{"compound": "KCr3S3", "space_group": "Fmmm, no. 69", "method": "r2SCAN", "ρ_calc [g/cm^3]": 3.16, "ΔE vs. competing phases [meV atom⁻¹]": 115, "cohesive energy (E_coh) [eV atom⁻¹]": 3.75, "DOS at E_F [per eV per atom]": 0.58}
{"compound": "Dy2Pt2Pb", "space_group": "P4/mbm, no. 127", "method": "r2SCAN, harmonic", "r2SCAN wavenumber of the lowest Γ-point optical phonon (negative when imaginary) [1/cm]": 48, "r2SCAN maximum zone-center phonon frequency without the nonanalytic correction [1/cm]": 137, "lowest r2SCAN vibrational frequency among modes that double the unit cell (negative for an imaginary mode) [1/cm]": 9, "frequency of the most unstable phonon mode from r2SCAN (negative, or 0 if all modes are stable) [1/cm]": 0, "maximum phonon frequency (r2SCAN) [1/cm]": 145, "mode-averaged phonon frequency ω_avg from the r2SCAN meta-GGA [1/cm]": 84}
{"compound": "Ta2W3Ge2Si8", "space_group": "P4/nmm", "method": "r2SCAN+rVV10", "shear modulus [GPa]": 182, "Young's modulus [GPa]": 425}
{"compound": "ScMg3B8", "space_group": "P6/mmm, no. 191", "method": "a learned potential, quasi-harmonic to first order, on a structure that the potential relaxed and DFT didn't", "linear thermal expansion coefficient α_c at 300 K calculated with a machine learning interatomic potential [ppm/°C]": 11.7}
{"compound": "Sn2TeS3Cl2", "space_group": "P1", "method": "r2SCAN+rVV10", "net spin moment [μ_B/atom]": 0.00}
{"compound": "Ni(BrO3)2", "space_group": "P21", "system": "temperature: 300", "method": "Boltzmann equation in the hybrid HSE06", "mean frequency-normalised phonon linewidth at 300 K from HSE06 Boltzmann transport [%]": 5.59, "relative coherence contribution to the lattice thermal conductivity at 300 K (BTE, HSE06) [%]": 41.63}
{"compound": "Tl2CuCdInTe4", "space_group": "Cm, no. 8", "system": "spin-unpolarized", "method": "r2SCAN", "enthalpy of formation [eV atom⁻¹]": -0.36}
{"compound": "Na2Li2Ca8BiSb3O4", "space_group": "Pmmm, no. 47", "system": "(112) surface plane", "method": "r2SCAN+rVV10", "remark": "may be polar", "surface energy per unit area [J m⁻²]": 1.11}
{"compound": "Be16BC7", "space_group": "R3m, no. 160", "method": "r2SCAN", "net spin moment [μ_B/atom]": 0.00}
{"compound": "InWO4", "space_group": "Pnma, no. 62", "system": "compare: mixture", "method": "RPBE against the same mixture relaxed again", "RPBE energy relative to the mixture of competing phases [meV atom⁻¹]": -83}
{"compound": "Cu3Ag3Sn4Ge6P12", "space_group": "R3m, no. 160", "method": "HSE06", "computed bandgap [eV]": 0.53}
{"compound": "LaCuO2", "space_group": "P6_3/mmc, no. 194", "method": "r2SCAN", "shear modulus [GPa]": 27, "Young's modulus [GPa]": 74}
{"compound": "Rb2Sn2O3", "space_group": "Pnma, no. 62", "method": "r2SCAN", "volume [A^3/atom]": 25.7, "experiment": "Rb2Sn2O3 (R-3m): volume = 23.07 Å³/atom (diffraction)"}
{"compound": "CdZn3Se4", "space_group": "P21", "method": "HSE06", "computed bandgap [eV]": 2.22, "experiment": "CdZn3Se4 (alloy, F-43m): band gap = 2.46 eV (film, 15 K, photoluminescence)"}
{"compound": "Al2SbTe", "space_group": "P4/mmm, no. 123", "method": "r2SCAN", "B_0 [GPa]": 64}
{"compound": "pyrite-type OsSe2", "method": "HSE06", "computed minimum direct band gap [eV]": 0.64}
{"compound": "Rb2TeO3", "space_group": "P-3, no. 147", "system": "(0001) surface plane", "method": "r2SCAN", "surface energy per unit area [J m⁻²]": 0.20}
{"compound": "Ga2Al4Sb3As3", "space_group": "C2", "method": "r2SCAN+rVV10", "volume [A^3/atom]": 25.6}
{"compound": "Cs3H2I", "space_group": "P-3m1", "method": "r2SCAN+rVV10", "net spin moment [μ_B/atom]": 0.00}
{"compound": "RaTaNbSe4", "space_group": "Pm", "method": "Boltzmann equation in r2SCAN", "off-diagonal share of the lattice thermal conductivity at 300 K from r2SCAN Boltzmann transport [%]": 9.00, "r2SCAN BTE mode-averaged phonon linewidth normalized by frequency at 300 K [%]": 1.70}
{"compound": "KBa3Bi2In2O12", "space_group": "R-3m, no. 166", "method": "a learned potential, on a structure that the potential relaxed and DFT didn't", "equilibrium volume V_0 from ML force field relaxation only (no DFT relaxation) [A^3/atom]": 14.67, "E_f (MLIP energy and geometry, not DFT-relaxed) [eV atom⁻¹]": -1.896, "MLP-predicted formation energy with respect to competing phases for a structure relaxed by the MLP only, without DFT [meV atom⁻¹]": 95}
{"compound": "Ba3SnO", "space_group": "P6_3/mmc, no. 194", "method": "r2SCAN", "volume [A^3/atom]": 32.9, "experiment": "Ba3SnO (Pm-3m): volume = 32.34 Å³/atom (diffraction)"}
{"compound": "9R-Si", "method": "r2SCAN", "shear modulus [GPa]": 68, "Young's modulus [GPa]": 165, "experiment": "Si (Fd-3m): shear modulus = 67 GPa (polycrystal, 298 K); Si (diamond, Fd-3m): Young's modulus = 169 GPa (298 K, in the (111) plane)"}
{"compound": "Y3InTe6", "space_group": "Cmc2_1, no. 36", "system": "(110) surface plane", "method": "r2SCAN", "E_vac − E_VBM [eV]": 5.42}